When stannite-type Cu₂MnSnS₄ (+1.5% biaxial strain in the (110) plane) is calculated with BEEF-vdW, the density of states within about 0.2 eV of the Fermi energy is 0.082 states/eV per atom, the spin polarization around the Fermi energy is 51.00 %, the largest atomic spin magnetic moment is 4.228 μB, the strain energy is 2.950 meV per atom and the half-trace of the in-plane stress tensor (compression negative) is 1.574 GPa. Experimentally, unstrained Cu2MnSnS4 (I-42m) has an ordered moment of 4.28 μB (single crystal, for Mn, 2 K, single-crystal neutron diffraction).
We ran optB88-vdW on orthorhombic MoC (Cmcm, #63) (on the lattice of MoB) and found that its density of states within about 0.2 eV of the Fermi energy is 0.504 states/eV per atom and its average Fermi velocity is 5.119 10⁵ m/s.